Within MS2, CoAuIn$_3$ in P3m1 (at 9 GPa) is found to have a theoretical band gap of 0.00 eV.
Li3Tl2Br5 in C2/m (+1% biaxial strain in the (001) plane) was studied in HSE06, where its theoretical band gap equals 4.00 eV.
Within r²SCAN, InGa2AlPN3 in Pmm2 is found to have a theoretical band gap of 0.00 eV.
ordered In$_{0.5}$Ga$_{0.5}$N in R$\bar{3}$m was studied in HSE06, where its theoretical band gap equals 1.70 eV. Experimentally, In0.5Ga0.5N (alloy, wurtzite, P63mc) has a band gap of 1.75 eV (film, 295 K, optical absorption).
ScZr$_3$Al$_2$ in P$\bar{4}$m2 was studied in HSE03, where its theoretical band gap equals 0.00 eV.
ZrTi$_3$Ag$_4$In$_4$ in P$\bar{4}$3m was studied in HSE06, where its theoretical band gap equals 0.19 eV.
Mo$_4$Rh$_3$Pt in Fmm2 was studied in r²SCAN, where its theoretical band gap equals 0.00 eV.
Na$_2$ThAs$_2$ in P$\bar{3}$m1 was studied in PBEsol+SOC, where its theoretical band gap equals 1.15 eV.
Hg3NI3 in Pm was studied in LAK, where its theoretical band gap equals 0.37 eV.
Li$_4$Si$_2$SeS$_5$ in P1 was studied in r²SCAN, where its theoretical band gap equals 3.69 eV.
Within HSE06, CdHg$_4$Zn$_3$Te$_8$ in R3m is found to have a theoretical band gap of 0.64 eV.
RbScO$_2$ in P6$_3$/mmc was studied in DD-RSH-CAM, where its theoretical band gap equals 6.57 eV.
Within rSCAN, SrMg$_2$H$_6$ in P$\bar{3}$1m (-0.75% biaxial strain in the (11-20) plane) is found to have a theoretical band gap of 3.36 eV.
ordered Ga$_{0.4}$Al$_{0.6}$N in Imm2 (at 5 GPa) was studied in PBEsol+D3, where its theoretical band gap equals 3.17 eV. Measurements on Ga0.4Al0.6N (alloy, P63mc) find a band gap of 5.0 eV (film, 10 K, band-edge photoluminescence peak).
Ba$_2$WO$_5$ in Pnma (+3% uniaxial strain along [001]) was studied in HSE06, where its theoretical band gap equals 4.26 eV. Experiment gives unstrained Ba2WO5 (Pnma) a band gap of 3.9 eV (powder, UV-vis diffuse reflectance).
Within LDA, ordered GaSe$_{0.5}$S$_{0.5}$ in C2/m is found to have a theoretical band gap of 1.03 eV.